Calculated properties

crystal & symmetry & system & functional & remark & result & experiment \\
\hline
YHg2Al2 & I4/mmm & - & HSE06 & - & bulk modulus 85 GPa & - \\
Ti2MoCoIr2Si3 & Amm2 & - & LDA & - & N(E) within ~0.2 eV of E_F 0.745 states/eV per atom & - \\
BaLuAgS2Te & Cmcm & - & PBEsol & - & average volume per atom 26.7 Å³ per atom & - \\
Cs3RhO4 & I4/mmm & - & PBEsol & - & N(E) within ~0.2 eV of E_F 0.500 states/eV per atom; spin polarization near the Fermi level 99.56 %; highest spin moment of any atom 0.718 Bohr magnetons & - \\
Cu3Au-type Pt3Sn & - & shear strain of +5.4% between the [110] and [001] directions & PET-MAD-S 1.6 (machine-learned potential) & - & E(ε) − E(0) 10.07 meV per atom; shearing stress (τ) 3.722 GPa & - \\
trimagnesium diphosphide (Mg3P2) & C2/m & - & HSE06 & - & calculated smallest direct gap 2.535 eV & Mg3P2 (Ia-3): band gap 1.6 eV (approximate value) \\
dizirconium silicide (Zr2Si) & P-62m & - & PBEsol & - & E_f -0.78 eV atom⁻¹ & Zr2Si (CuAl2 type, I4/mcm): formation enthalpy -50 kcal/mol (298 K) \\
Sc6AsP2Sb3 & C2/m & (010) biaxial strain, ε = -1.5% & r²SCAN & - & N(E) within ~0.4 eV of E_F 0.190 states/eV per atom; E(ε) − E(0) 5.317 meV per atom; average in-plane normal stress (+ tensile, − compressive) -2.569 GPa & - \\
xenon (Xe) & Fmmm & - & HSE06+D3 & - & ρ 2.765 g cm⁻³; average nearest-neighbor distance 4.515 angstrom; cell parameter a 4.712 angstrom; b 7.905 angstrom; c-axis lattice parameter 16.93 angstrom; d_min(Xe–any atom) 4.515 angstrom & Xe (solid, Fm-3m): density 3.77 g/cm³ (solidified gas) \\
Ta2P & Pnma & - & PET-OMat-S (machine-learned potential) & - & lowest optical phonon frequency at Γ (imaginary shown as negative) 73.27 1/cm & - \\
Zr2PtNi & P2_1/m & - & PBEsol & - & average volume per atom 17.5 Å³ per atom & - \\
InGeP & P3m1 & - & HSE06 & - & calculated band gap E_g 0.75 eV & - \\
NaAg3HfTe4 & P-43m & +1.6% uniaxial strain along [001] & SevenNet-0 (machine-learned potential) & - & E(ε) − E(0) 0.416 meV per atom; longitudinal stress in uniaxial tension (+) or compression (−) 0.254 GPa & - \\
orthorhombic bismuth triselenide & Pnma & shear strain of +2.25% between the [010] and [001] directions & PBEsol & - & E(ε) − E(0) 1.150 meV per atom; shearing stress (τ) 0.599 GPa & - \\
ZnHg4Se2Te3 & I-4m2 & (001) biaxial strain, ε = -0.5% & SOGGA & - & average volume per atom 30.5 Å³ per atom & - \\
Cu3SbS4 & P-43m & - & PBEsol & - & N(E) within ~0.2 eV of E_F 0.276 states/eV per atom & - \\
RuNiCo4 & C2/m & - & SevenNet-l3i5 (machine-learned potential) & without LO-TO splitting & highest-frequency Γ mode without LO–TO splitting 455 1/cm & - \\
V2Se3 & C2/m & - & r²SCAN+D3(BJ) & - & cell parameter a 13.01 angstrom; b 3.196 angstrom; c-axis lattice parameter 11.35 angstrom; ρ 5.808 g cm⁻³; average nearest-neighbor distance 2.456 angstrom; lattice angle β of the conventional cell 124.8 deg & - \\
Sr4ZnCd & P4/nmm & - & PBEsol & - & ρ 3.979 g cm⁻³; average nearest-neighbor distance 3.380 angstrom; cell parameter a 3.935 angstrom; c-axis lattice parameter 28.48 angstrom; average distance from the Sr site to the atoms in its nearest-neighbour shell 3.759 angstrom & - \\
Sb3AsS3 & R-3m & (0001) biaxial strain, ε = +1.5% & r²SCAN+D3(BJ) & - & cell parameter a 3.977 angstrom; c-axis lattice parameter 77.24 angstrom; ρ 5.051 g cm⁻³; average nearest-neighbor distance 2.714 angstrom; minimum first-shell distance around Sb 2.670 angstrom; d_max from Sb to its first coordination shell 2.902 angstrom & - \\
Ti2Mn2Ir2GaAl & P-4m2 & - & r²SCAN & doubtful & bulk modulus 145 GPa & - \\
Co3Ni & R-3m & (0001) biaxial strain, ε = -3% & AM05 & - & average volume per atom 9.9 Å³ per atom & - \\
Hg2MgZn3S6 & Pm & - & PET-OMat-S (machine-learned potential) & - & E_f -0.66 eV atom⁻¹ & - \\
Nb2Mo5W5 & P2/c & (001) biaxial strain, ε = +1% & r²SCAN+SOC & - & N(E) within ~0.4 eV of E_F 0.456 states/eV per atom & - \\
KNa3I4 & Cmmm & - & SevenNet-0 (machine-learned potential) & - & bulk modulus 12 GPa & - \\
zinc telluride (ZnTe) & P6_3/mmc & at 6 GPa & PBEsol & - & average volume per atom 25.1 Å³ per atom & ZnTe (F-43m) at ambient pressure: volume 28.22 Å³/atom (diffraction) \\
Cs2AgAuTe2 & P-6m2 & - & WC & - & average volume per atom 36.1 Å³ per atom & - \\
scandium thiophosphate (ScPS4) & P-1 & (001) biaxial strain, ε = -1.5% & LDA & - & electron effective mass 0.97 mₑ & - \\
Ba2Cu2Cd2Te5 & P1 & at 0.5 GPa & PBEsol & - & average volume per atom 29.9 Å³ per atom & - \\
PdAu2 & C2/m & - & TM & - & calculated band gap E_g 0.00 eV & - \\
BaSF & C2/m & - & r²SCAN & doubtful & hole effective mass m_h* harmonically averaged over directions 2.686 mₑ & - \\
Cu3GaTe4 & I-42m & - & PET-OMat-S (machine-learned potential) & - & lowest optical phonon frequency at Γ (imaginary shown as negative) 53.17 1/cm & - \\